{"formula": "Ca4 O5 Zn1", "sg": "I4", "xc": "HSE06", "lowest zone-center optical phonon frequency (negative if imaginary) [cm-1]": 99.81}
{"formula": "CaTe", "sg": "Pm-3m", "xc": "MS2", "volume [Å³ per atom]": 29.9, "measured": "CaTe (Fm-3m): volume = 31.93 Å³/atom (diffraction)"}
{"formula": "Ga2 Mg3 Rh1", "sg": "Immm", "xc": "r2SCAN+rVV10", "electronic density of states near the Fermi level (within about 0.2 eV) [states/eV per atom]": 0.433}
{"formula": "spinel ZnGa2O4", "sg": "Fd-3m", "case": "at 1.5 GPa", "xc": "r2SCAN", "volume [Å³ per atom]": 10.3}